Computed values

CsAuClF (C2/m, monoclinic) by DFT-HSE06 => atomic volume 39.1 Å^3/atom
calcium iron oxide (Ca₆Fe₁₇O₃₂) (Cm, monoclinic) by r2SCAN+U => atomic volume 12.2 Å^3/atom
SrIrGa (Imma), no spin by DFT-r2SCAN => ρ_calc 9.79 g/cm³, cohesive energy of the solid 4.36 eV per atom, density of states at the Fermi level 0.50 per eV per atom
rhodium sulfide (Rh₂S₃) (R3̄c, rhombohedral) by DFT-r2SCAN => ρ_calc 6.14 g/cm³, E_hull (compound itself excluded from the hull) -23 meV atom⁻¹, cohesive energy of the solid 4.58 eV per atom [measured: Rh2S3 (Pbcn): density = 6.4 g/cm³ (298 K), cohesive energy = 4.61 eV per atom]
LiZnPS₄ (I4̄, tetragonal) by r2SCAN+rVV10 => calculated Eg^dir 3.44 eV
lead vanadium oxide (Pb₃V₂O₈) (R3̄m, rhombohedral) by DFT-r2SCAN => ρ_calc 7.49 g/cm³, E_hull (compound itself excluded from the hull) 22 meV atom⁻¹, cohesive energy of the solid 5.17 eV per atom
Bi₂IBr (C2/m, monoclinic) by HSEsol => calculated Eg^dir 1.05 eV, ρ_calc 7.03 g/cm³, E_hull (compound itself excluded from the hull) 20 meV atom⁻¹ [measured: BiBr0.5I0.5 (alloy, C2/m): band gap = 0.1 eV (77 K, laser ARPES on cleaved)]
Ir-Al compound IrAl₂ (Fm3̄m, cubic) by DFT-PBE => atomic volume 17.1 Å^3/atom